Calculations on a sheet of In5GaTe3Se3 (Cm) (2 layers) with PBEsol+D3 (remark: doubtful) yield an electron affinity (EA) of 4.34 eV.
With r²SCAN, we obtain for a 2D form of α-GeSe (Pnma) (number of layers: 1) an electron affinity (EA) of 3.32 eV. As measured, GeSe (Pnma) has an electron affinity of 4.27 eV (ionisation energy less the band gap).
Calculations on a Mg2SnS3(010) slab (Immm) (8.2 Å slab) with PBEsol yield an electron affinity (EA) of 3.36 eV.
Calculations on a Cd2SSe(11-20) slab (R3m) (8.6 Å slab) with HSE06 yield an electron affinity (EA) of 4.04 eV.